{"compound": "CuNSSi", "space_group": "P6_3mc", "method": "DFT-PBEsol", "lowest optical phonon at the zone centre (negative if imaginary) [cm⁻¹]": -157.3}
{"compound": "CCrNTi", "space_group": "R3m", "system": "external pressure of 7.5 GPa", "method": "OFR2", "net moment [μB per atom]": 0.55}
{"compound": "AsGeInS", "space_group": "P3m1", "method": "PET-OMAD-S+D3(BJ) (machine-learned potential)", "lowest optical phonon at the zone centre (negative if imaginary) [cm⁻¹]": 41.71}
{"compound": "Br3ClCsOV", "space_group": "P1", "method": "DFT-PBEsol", "volume [Å³ per atom]": 29.9}
{"compound": "Bi3Li12Sb", "space_group": "Pm-3m", "method": "DFT-PBEsol", "bulk modulus [GPa]": 31}
{"compound": "In3GaN2As2", "space_group": "Cmm2", "method": "rev-vdW-DF2", "computed band gap [eV]": 0.00}
{"compound": "KNa3Te2", "space_group": "P-4m2", "method": "AM05", "shear modulus (Hill average) [GPa]": 9.16, "Young's modulus (Hill average) [GPa]": 23.71, "elastic constant C11 [GPa]": 32.01, "elastic constant C12 [GPa]": 13.00, "elastic constant C13 [GPa]": 12.33}
{"compound": "In6PAs3Sb2", "space_group": "P3m1", "method": "DFT-PBEsol", "shear modulus (Hill average) [GPa]": 22.92, "Young's modulus (Hill average) [GPa]": 59.83, "elastic constant C11 [GPa]": 82.77, "elastic constant C12 [GPa]": 39.55, "elastic constant C13 [GPa]": 28.80, "elastic constant C33 [GPa]": 101.5}
{"compound": "AgHfTi", "space_group": "P4/nmm", "method": "optB88-vdW", "density of states within about 0.2 eV of the Fermi level [states/eV per atom]": 0.720}
{"compound": "CuOPPd", "space_group": "P4/nmm", "method": "DFT-PBEsol", "bulk modulus [GPa]": 116}
{"compound": "H6IrNaPb", "space_group": "P3m1", "method": "DFT (LDA)", "volume [Å³ per atom]": 10.7}
{"compound": "fluorite-type Al2Pt", "space_group": "Fm-3m", "system": "-2.4% uniaxial deformation along [111]", "method": "DFT-r2SCAN", "volume [Å³ per atom]": 17.0, "lab value": "unstrained Al2Pt (Fm-3m): volume = 17.20 Å³/atom (diffraction)"}